Calculated properties

r2SCAN predicts that monoclinic ZrTi2C in C2/m has a formation enthalpy of -0.54 eV atom⁻¹.
PBEsol gives monoclinic Tl3Ag3Te5Se in Cm a longitudinal sound velocity vl (polycrystalline) of 2.978 km/s, a polycrystalline shear wave velocity of 1.444 km/s and a θD from the mean sound velocity of 162.2 K.
r2SCAN predicts that Cu2In3 in P-3m1 has a calculated band gap Eg of 0.00 eV.
PET-MAD-S 1.6 (machine-learned potential) gives orthorhombic ordered AlP0.4Sb0.6 in Imm2 a formation enthalpy of -0.39 eV atom⁻¹.
r2SCAN gives orthorhombic ordered In0.5Al0.5P0.5Sb0.5 in Pmc2_1 an atomic volume of 27.1 A^3/atom.
RPA@r2SCAN gives tetragonal GaTiSc2C in P4/mmm a formation enthalpy of -0.69 eV atom⁻¹.
PET-OMAD-S (machine-learned potential) gives trigonal Al2Pd2MgCa in P-3m1 (remark: without LO-TO splitting) a highest phonon wavenumber at q = 0 (without LO–TO splitting) of 322 cm^-1.
PBEsol gives Ta2NbB6 in P6/mmm an atomic volume of 9.0 A^3/atom.
PBEsol predicts that orthorhombic Ba3SiO in Imma (at 1.5 GPa) has a lowest ω_opt(Γ) (< 0 if imaginary) of 14.41 cm^-1.
MS0 gives monoclinic Al4PdIr in C2/m a formation enthalpy of -0.73 eV atom⁻¹.
HSE06 gives α-PtTi (+4.5% uniaxial strain along [001], other dimensions held) a lowest ω_opt(Γ) (< 0 if imaginary) of 64.33 cm^-1.
PBEsol predicts that trigonal IrAgCs2Cl6 in P-3m1 has a mh* (harmonic average over directions) of 2.043 m0, a shear modulus (VRH average) of 4.62 GPa, a VRH Young's modulus of 12.07 GPa, an elastic stiffness c11 of 24.30 GPa and an elastic stiffness c12 of 7.60 GPa.
HSE06 predicts that orthorhombic ordered In0.25Al0.25Ga0.5Sb in Amm2 (remark: without LO-TO splitting) has a highest phonon wavenumber at q = 0 (without LO–TO splitting) of 317 cm^-1.
PBEsol0 gives orthorhombic TlRb2SbO4 in Imm2 (on the lattice of Rb2TlPO4) a calculated Eg (direct) of 4.709 eV.
PBE0 predicts that tetragonal CaKBN2 in I-4m2 has a calculated Eg (direct) of 3.235 eV.
LDA predicts that hexagonal MoHfB4 in P6/mmm has an atomic volume of 8.9 A^3/atom.
N12 gives monoclinic AgKRbP in P2_1/m an atomic volume of 29.2 A^3/atom.
PET-OMat-S (machine-learned potential) gives monoclinic ordered Hf0.5Zr2Ti0.5Sn in C2/m a shear modulus (VRH average) of 29.02 GPa, a VRH Young's modulus of 79.27 GPa, a maximum phonon frequency at Γ (simulation cell) of 198.8 cm^-1, an energy relative to the composition-weighted average of Zr5TiSn2 and Hf5TiSn2 in their I4/mmm forms of 1.531 meV per atom, a Poisson's ratio (Voigt–Reuss–Hill average) of 0.366 and a longitudinal sound velocity vl (polycrystalline) of 4.152 km/s.
r2SCAN+D3(BJ) gives trigonal TaZrSeTe3 in P3m1 (+1% biaxial strain in the (0001) plane, other dimensions held) a lowest ω_opt(Γ) (< 0 if imaginary) of 22.71 cm^-1.
r2SCAN+SOC predicts that V2Rh3 in Immm (at 12 GPa) has a mean density of states in a window of roughly ±0.2 eV centred on EF of 0.933 states/eV per atom.
PET-OMat-S (machine-learned potential) gives trigonal In2BP2Sb in P3m1 an atomic volume of 23.4 A^3/atom.
HSE06 gives CdGe3C2 in P3m1 (at 5 GPa) a lowest ω_opt(Γ) (< 0 if imaginary) of 60.13 cm^-1.
When unstrained SnCoMn2 (F-43m) is measured, the saturation moment per atom is 0.745 μB (polycrystal, 5 K, SQUID). HSE06 predicts that cubic SnCoMn2 in F-43m (+1% biaxial strain in the (111) plane) (remark: doubtful: the run may have ended in a false, metastable or unconverged electronic or spin state) has a magnetic moment of 2.28 μB per atom.
r2SCAN predicts that tetragonal SnLaAl in P4/nmm has a density ρ of 5.870 g/cm³, an average nearest-neighbor distance of 3.024 Å, a lattice constant a of 4.691 Å, a lattice constant c of 7.316 Å and an average Al-site bond length (12 nearest neighbors) of 3.169 Å.